Calculated properties

Q: What does r²SCAN+U give for Mg3NiMn2O6 (P-3m1, trigonal)?
A: The enthalpy of formation is -2.38 eV/atom.

Task: estimate the r²SCAN+U result for trigonal manganese pyroantimonate (remark: the magnetic order is undecided).
Answer: maximum local magnetic moment 4.32 μ_B, magnetization 0.00 T and FM stabilisation energy against the most favourable competing order -7 meV per magnetic atom

Task: estimate the DFT (PBEsol) result for NiTiS2 (P3m1, trigonal) (remark: metallic, and in good metals electrons carry most of the heat).
Answer: Debye average elastic wave velocity (vm) 4.00 km/s, maximum sound velocity over all directions 7.16 km/s, minimum acoustic velocity v_min over all propagation directions 3.06 km/s, polycrystalline specific acoustic impedance ρv_L 32.2 MRayl and Cahill minimum thermal conductivity κ_min at 300 K 1.07 W/mK

Q: What does r2SCAN meta-GGA give for LiEuGaS3 (Cmcm) (remark: the magnetic order is undecided)?
A: The magnetic moment is 1.17 μ_B/atom.

Task: estimate the r2SCAN meta-GGA result for Rb2NaLaAs2 (Ibam).
Answer: magnetic moment 0.00 μ_B/atom

Q: What does r2SCAN meta-GGA give for KLa2NbO6 (P2_1/c, monoclinic)?
A: The enthalpy of formation is -3.21 eV/atom.

Task: estimate the DFT (PBE) result for Li3Zn (Fm-3m, cubic).
Answer: mass per unit volume 2.18 g cm⁻³, E_compound − E_competing phases 5 meV/atom, cohesive energy per atom 1.59 eV/atom and total DOS at the Fermi energy 0.46 per eV per atom

Q: What does DFT (PBE) give for CaCuSi (P6_3/mmc, hexagonal)?
A: The mass per unit volume is 3.59 g cm⁻³, the E_compound − E_competing phases is 24 meV/atom, the cohesive energy per atom is 3.72 eV/atom and the total DOS at the Fermi energy is 0.97 per eV per atom.

In the lab, AgF2 (orthorhombic, Pbca) shows an ordered moment of 0.66 μB (for Ag, 4.2 K).
Task: estimate the r²SCAN+rVV10 result for silver(II) fluoride (AgF2) (Immm, orthorhombic).
Answer: maximum local magnetic moment 0.54 μ_B, magnetization 0.00 T and FM stabilisation energy against the most favourable competing order -22 meV per magnetic atom

Task: estimate the r²SCAN+U linear response result for CuMnOF2 (C2) (transition: Curie).
Answer: mean-field TC from linear-response exchange parameters 431 K, linear-response Curie–Weiss temperature ΘCW -106 K and magnon bandwidth from linear-response theory 292 meV

Q: What does r2SCAN meta-GGA give for VRuPt (I4_1/amd, tetragonal)?
A: The maximum local magnetic moment is 0.77 μ_B, the magnetization is 0.13 T, the magnitude of the spin polarisation of the Fermi-level density of states is 40 % and the FM stabilisation energy against the most favourable competing order is 28 meV per magnetic atom.

Q: What does r2SCAN meta-GGA give for Lu4AsP3 (R-3m, rhombohedral)?
A: The enthalpy of formation is -1.77 eV/atom.

Q: What does r²SCAN+U give for NiMnFeO4 (Imma, orthorhombic)?
A: The volume is 10.4 Å3/atom.

Q: What does DFT (PBE) give for Zr6SiSb2 (P-62m)?
A: The mass per unit volume is 6.93 g cm⁻³, the E_compound − E_competing phases is -36 meV/atom, the cohesive energy per atom is 5.97 eV/atom and the total DOS at the Fermi energy is 0.36 per eV per atom.

Task: estimate the r²SCAN+U result for cryolite-type sodium hexafluoronickelate(III).
Answer: calculated lowest direct bandgap 1.26 eV

Q: What does HSE06 hybrid DFT give for K2NaTlF6 (Fm-3m, cubic)?
A: The calculated lowest direct bandgap is 5.70 eV.

In the lab, Co2SiO4 (Pnma) shows a formation enthalpy of -353 kcal/mol (single crystal, 298 K).
Q: What does r2SCAN meta-GGA give for cobalt orthosilicate (Co2SiO4) (I-42d, tetragonal)?
A: The enthalpy of formation is -1.92 eV/atom.

Task: estimate the r2SCAN meta-GGA result for Zr3Rh4Sn2 (P-62m, hexagonal).
Answer: enthalpy of formation -0.70 eV/atom

Q: What does PBEsol+DMFT at 600 K, paramagnetic give for FeTi2VO7 (P-1, triclinic) (double counting: following, kelvin: 600)?
A: The DMFT band gap in the paramagnetic phase is 0.6 eV.

Q: What does r²SCAN+rVV10 give for KAgO2 (Imma, orthorhombic)?
A: The modulus of rigidity is 29 GPa and the modulus of elasticity in tension is 78 GPa.

Measurements on PbBiO2Br (alloy, I4/mmm) find a band gap of 2.64 eV (optical absorption).
Q: What does HSE06 hybrid DFT give for lead bismuth oxybromide (PbBiO2Br) (P4/mmm, tetragonal)?
A: The calculated energy gap is 1.74 eV.

Q: What does r²SCAN+U give for Cr3O8 (P-3, trigonal) (remark: the magnetic order is undecided)?
A: The maximum local magnetic moment is 1.68 μ_B, the magnetization is 0.15 T and the FM stabilisation energy against the most favourable competing order is 0.0 meV per magnetic atom.

Q: What does vdW-DF-cx give for Er(OH)2Cl (P2_1/m, monoclinic) (remark: 4f moments left out)?
A: The areal magnetization of an isolated monolayer is 0 μB per nm².

Task: estimate the r²SCAN+rVV10 result for Rb3GdCl6 (R-3c, rhombohedral).
Answer: mass per unit volume 3.06 g cm⁻³, E_compound − E_competing phases 21 meV/atom and cohesive energy per atom 3.95 eV/atom